Calculated properties

Compound, Symmetry, System, expt., Functional, Remark, Result
Ba4Zn2Bi3Sb, Cm, -, -, PET-OMat-S (machine-learned potential), -, heat of formation -0.73 eV per atom
Ba2PbF6(1 0 0), Immm, thickness t = 8.6 Å, -, N12, doubtful: it includes the strain energy of another functional's geometry, specific surface energy 0.32 J/m^2
Pd2Ge, P31m, "platinum substituting for germanium (site 2 of 2), substitution level 1/9", -, MS1, -, DOS near EF (about ±0.4 eV) 0.377 states/eV per atom
Ti8C4NO3, R-3m, "neutral nitrogen on the carbon site (site 2 of 2), relative to the pure elements, supercell of 32 atoms", -, SevenNet-0 (machine-learned potential), -, formation enthalpy -1.35 eV
InAl2Sb3, Pm, "neutral indium on the antimony site (site 3 of 6), relative to the pure elements, supercell of 48 atoms", -, PET-OMat-S (machine-learned potential), -, formation enthalpy 1.84 eV
Cu3Au-type CrPt3(3 1 1), -, thickness t = 7.0 Å, -, hybrid DFT (HSE06), doubtful, work function 5.08 eV
beta-SrCN2, -, -, "volume = 17.12 Å³/atom (293 K, diffraction)", r2SCAN+rVV10, -, atomic volume 17.0 A^3/atom
Sc3Au2Cu(1 1 0), P4/mmm, thickness t = 4.7 Å, -, DFT (PBEsol), -, DOS near EF (about ±0.2 eV) 0.890 states/eV per atom
IrRh5Pt4, P4/mmm, "gold substituting for rhodium (site 1 of 3), 10% Au doping", -, DFT (r2SCAN), -, DOS near EF (about ±0.4 eV) 1.429 states/eV per atom
ZnAl(1 0 0), P4/nmm, thickness t = 12.7 Å, -, DFT (r2SCAN), -, work function 4.11 eV
Hf4RhCu(1 1 0), P4/mmm, thickness t = 9.0 Å, -, hybrid DFT (HSE06), -, DOS near EF (about ±0.2 eV) 0.518 states/eV per atom
MgHg3S3Se, R3m, -, -, DFT (PBEsol), -, atomic volume 25.5 A^3/atom
Cs2PbSnGeTe4, Cm, -, -, hybrid DFT (HSE06), -, mixing enthalpy with respect to C2/m Cs2PbSn2Te4 and C2/m Cs2PbGe2Te4 -3.365 meV per atom
Sn3PtS4Se4, P1, "neutral vacant sulfur site (site 2 of 4), supercell size: 24 atoms", -, HSEsol, -, calculated maximum bandgap in the neighbourhood of the Fermi energy 0.409 eV; calculated HOMO-LUMO gap 0.409 eV
SnCl2, C2/m, "neutral vacant chlorine site (site 1 of 3), supercell size: 27 atoms", "undoped SnCl2 (Pnma): band gap = 3.9 eV (300 K, diffuse reflectance)", hybrid DFT (HSE06), -, calculated maximum bandgap in the neighbourhood of the Fermi energy 1.295 eV; calculated HOMO-LUMO gap 0.781 eV; total magnetization of the cell 1 μB; largest local spin magnetic moment μ_spin 0.165 μB
CsCl-type YbIr(1 1 0), -, thickness t = 11.6 Å, -, N12, -, specific surface energy 1.38 J/m^2
SbSeCl, P63mc, "sheet, 2 layers", -, GW (G0W0@HSE06), -, calculated Eg 1.74 eV
MgLa2P2, -, "thin film exposing the (100) face, around 12 Å in thickness, indices relative to the ordered structure's axes, outermost La exchanged for Y", -, DFT (PBEsol), -, DOS near EF (about ±0.2 eV) 0.542 states/eV per atom
HfSSe, Cm, -, -, HSE06+D3, -, a-axis lattice constant 13.96 Å; lattice parameter b 3.678 Å; length of lattice vector c 14.15 Å; theoretical density 6.619 g/cm³; mean nearest-neighbor separation 2.571 Å; conventional-cell β 91.19 degrees
Ti3Rh2Pt2, C2/m, "iron substituting for platinum, substitution level 1/8", -, HISS, -, DOS near EF (about ±0.4 eV) 0.385 states/eV per atom
GaAlAsSb, P1, "neutral Sb-on-As antisite (site 2 of 3), 36-atom cell", -, DFT (r2SCAN), -, calculated maximum bandgap in the neighbourhood of the Fermi energy 0.783 eV; calculated HOMO-LUMO gap 0.783 eV
InGa2Al2P5, I-4m2, "tin substituting for gallium, substitution level 1/6", -, TM, doubtful: it includes the strain energy of another functional's geometry, energy of substitution 1.62 eV
La3IrAu, Cmcm, -, -, BEEF-vdW, doubtful: it includes the strain energy of another functional's geometry, heat of formation -0.71 eV per atom
Hf2TiPd2Ni2Sb4, P1, -, -, r2SCAN-L, -, DOS near EF (about ±0.4 eV) 0.391 states/eV per atom